Simulation summary

formula; space group; system; method; remark; result; experimental value
HfSiO4; F-43m, #216; -1.2% [111] uniaxial strain; PBEsol; -; "unit-cell parameter a 8.193 Å; density ρ 3.269 g/cm^3; mean NN distance 1.674 Å; d_min(O–first shell) 1.625 Å; longest O bond length in the first coordination shell 1.626 Å; average transverse strain 0.457 %"; unstrained HfSiO4 (phase not stated): density 6.97 g/cm³
hcp Mg; P6_3/mmc, #194; at 1 GPa; RPBE; -; product of resistivity and electron mean free path along the c direction 9.226 10⁻¹⁶ Ω m²; -
IrPtPd2Si4; Pm; -; LAK; -; electronic DOS in a window of about ±0.2 eV centered on the Fermi energy 0.215 states/eV per atom; -
In2Si2O7; Fd-3m, #227; at 6 GPa; PBE; -; calculated minimum direct energy gap 2.723 eV; -
GeSi15; P3m1, #156; -; HSE06@PBE; -; calculated energy gap 0.91 eV; -
Al3GaP4; P-43m, #215; -; PBEsol; -; "unit-cell parameter a 5.464 Å; density ρ 2.795 g/cm^3; mean NN distance 2.365 Å"; -
orthorhombic ZnSb; -; -; MACE-MPA-0+D3(BJ) (machine-learned potential); without LO-TO splitting; top zone-centre optical mode 200 cm^-1; highest zone-centre phonon 195 cm⁻¹ (orthorhombic, single crystal, infrared reflectivity)
LiMg6GaO8; P4/mmm, #123; +2% strain along [110], no Poisson relaxation; PBE; -; "mean NN distance 2.048 Å; d_min(O–first shell) 1.923 Å; longest O bond length in the first coordination shell 2.322 Å"; -